At the MACE-MPA-0+D3(BJ) (machine-learned potential) level, CdCaOTe in P63mc shows an enthalpy of formation of -1.55 eV atom⁻¹. According to DFT-r2SCAN, Ni2FeGe in Fm-3m (remark: without LO-TO splitting) has a maximum zone-center phonon frequency (no LO-TO splitting) of 233 1/cm. At the PET-MAD-S 1.6 (machine-learned potential) level, 9R-BaRuO3 in R-3m (-1.6% uniaxial strain along [0001]) (remark: without LO-TO splitting) shows a maximum zone-center phonon frequency (no LO-TO splitting) of 634 1/cm. Measurements on unstrained BaRuO3 (9-layer polytype, R-3m) find a highest zone-centre phonon of 625 cm⁻¹ (single crystal, 300 K, Raman scattering). At the SCAN+rVV10 level, AlNiRuMn in F-43m (+2.25% uniaxial strain along [001], other dimensions held) shows a net spin moment of 1.02 μB/atom.